Cs₂HgInBr₆ (P4/mmm) was studied in PBEsol, where its volume per atom equals 34.9 Å³ per atom.
CdZrCSe (P3m1) (+1% uniaxial strain along [0001]) was studied in SevenNet-l3i5 (machine-learned potential), where its volume per atom equals 24.0 Å³ per atom.
Within SevenNet-0 (machine-learned potential), Ba₃ZrTi₂O₉ (P4/mmm) (+1.5% biaxial strain in the (100) plane) is found to have a volume per atom of 14.2 Å³ per atom.
YNbO4 (Cmmm) was studied in PBE, where its volume per atom equals 13.4 Å³ per atom. As measured, YNbO4 (C2/c) has a volume of 12.22 Å³/atom (diffraction).
Within PBE, Ba3ZrHf2O9 (P4/mmm) is found to have a volume per atom of 14.9 Å³ per atom.
Within r2SCAN+rVV10, 1T-TaSe₂ (P3̄m1) is found to have a volume per atom of 22.2 Å³ per atom. When TaSe2 (P63/mmc) is measured, the volume is 21.75 Å³/atom (diffraction).
Within PET-OMat-S (machine-learned potential), ordered In₀.₈Ga₀.₂Sb (R3m) (at 3 GPa) is found to have a volume per atom of 32.9 Å³ per atom.
Si2N2O (Cmc21) was studied in PET-OMat-S (machine-learned potential), where its volume per atom equals 12.2 Å³ per atom. Measurements on it find a volume of 11.76 Å³/atom (diffraction).
R8 Si (at 5 GPa) was studied in PBE, where its volume per atom equals 17.3 Å³ per atom. Experimentally, Si (Fd-3m) at ambient pressure has a volume of 20.02 Å³/atom (298 K, diffraction).
Within LDA, Cu₂BiGaO₄ (P3̄m1) is found to have a volume per atom of 13.4 Å³ per atom.
beta-Si₃N₄ was studied in PBE, where its volume per atom equals 10.6 Å³ per atom. Measurements on it find a volume of 10.39 Å³/atom (200 K, diffraction).
PbSi7 (Pm) was studied in MACE-MPA-0 (machine-learned potential), where its volume per atom equals 22.5 Å³ per atom.